Simulation summary

| formula | space group | system | theory | remark | formation energy from the elements [eV per atom] | lab value |
|---|---|---|---|---|---|---|
| monoclinic SrSn₅Te₆ | C2/m, no. 12 | - | GGA-PBEsol | - | -0.50 | - |
| monoclinic SnSeTe | P2₁/m, no. 11 | - | SevenNet-l3i5 (machine-learned potential) | doubtful: it includes the strain energy of another functional's geometry | -0.18 | - |
| orthorhombic BaPbHf₂O₆ | Pmm2, no. 25 | - | GGA-PBEsol | - | -3.09 | - |
| rhombohedral CdAl₄P₄Te | R3m, no. 160 | - | GGA-PBEsol | - | -0.45 | - |
| tetragonal Sc₂Ru₄GaTl | P4/mmm, no. 123 | - | PET-MAD-S 1.6 (machine-learned potential) | - | -0.30 | - |
| monoclinic In₃NAsSb | Cm, no. 8 | Cm configuration, 56% heteroatomic pairs | DFT-LDA | doubtful: it includes the strain energy of another functional's geometry | 0.00 | - |
| orthorhombic Mn₂B₂Sn | Cmmm, no. 65 | - | r²SCAN | doubtful: it includes the strain energy of another functional's geometry | 0.10 | - |
| tetragonal Pb₂SnHg₂Se₅ | I4mm, no. 107 | - | HSE | doubtful: it includes the strain energy of another functional's geometry | -0.34 | - |
| tetragonal Bi₂Sb₄O₈BrCl | I4/mmm, no. 139 | - | rSCAN | - | -1.34 | - |
| orthorhombic MoCoGe | Pnma, no. 62 | - | N12 | - | -0.37 | - |
| rhombohedral Ta₆Zr₆PdPt₃ | R3, no. 146 | - | r²SCAN | - | -0.44 | - |
| orthorhombic TaW₂B₄ | Immm, no. 71 | - | r²SCAN | - | -0.49 | - |
| CdHg3S4 | P-43m | - | DFT-LDA | doubtful: it includes the strain energy of another functional's geometry | -0.37 | - |
| tetragonal Hg₂Be₅S₇ | I4̄m2, no. 119 | - | r²SCAN | - | -0.88 | - |
| orthorhombic CdSnZn₂O₄ | Pmm2, no. 25 | - | GGA-PBEsol | - | -1.04 | - |
| tetragonal HfMoNb | I4mm, no. 107 | - | HSE | doubtful: it includes the strain energy of another functional's geometry | -0.04 | - |
| hexagonal Zr₆NiSn₂ | P6̄2m, no. 189 | - | GAM | - | -0.43 | - |
| tetragonal CoRu₂Cu | P4/mmm, no. 123 | - | rSCAN | doubtful: it includes the strain energy of another functional's geometry | 0.30 | - |
| tetragonal U₂Nb | I4/mmm, no. 139 | - | r2SCAN+SOC | doubtful: it includes the strain energy of another functional's geometry | 0.11 | - |
| hexagonal YSn₂ | P6/mmm, no. 191 | - | BLYP | - | -0.20 | YSn2 (Cmcm): formation enthalpy -195 kJ/mol, or -0.672 eV per atom (give or take 0.043, at room temperature, by calorimetry) |
| ScNi2B2C | I4/mmm | - | r²SCAN | - | -0.56 | - |
| tetragonal HfRh₄In₂Si | P4/mmm, no. 123 | - | HSE | - | -0.80 | - |
| monoclinic LaRuGe₂ | P2₁/m, no. 11 | - | MS-B86bl | doubtful: it includes the strain energy of another functional's geometry | -0.75 | - |
| orthorhombic silver indium selenide (AgInSe₂) | Ama2, no. 40 | - | r²SCAN | - | -0.49 | AgInSe2 (I-42d): formation enthalpy -241.8 kJ/mol |